Simulation summary

When FeOCl (Pca21) is calculated with r2SCAN+U, the net spin moment is 0.0 μ_B/atom.

We ran DFT-r2SCAN on Sr2BeSi2O7 (P-421m) and found that its density ρ is 3.90 g/cc, its energy relative to competing phases is 2 meV/atom and its crystal binding energy relative to isolated atoms is 6.27 eV per atom.

When mullite-type AlBO4Pb is calculated with r2SCAN+U+rVV10, the atomic volume is 11 Å^3/atom. Experiment gives it a volume of 11.33 Å³/atom (diffraction).

We ran r2SCAN+rVV10 on In4As2S3 (Cc) and found that its density ρ is 4.72 g/cc, its energy relative to competing phases is 54 meV/atom and its crystal binding energy relative to isolated atoms is 3.42 eV per atom.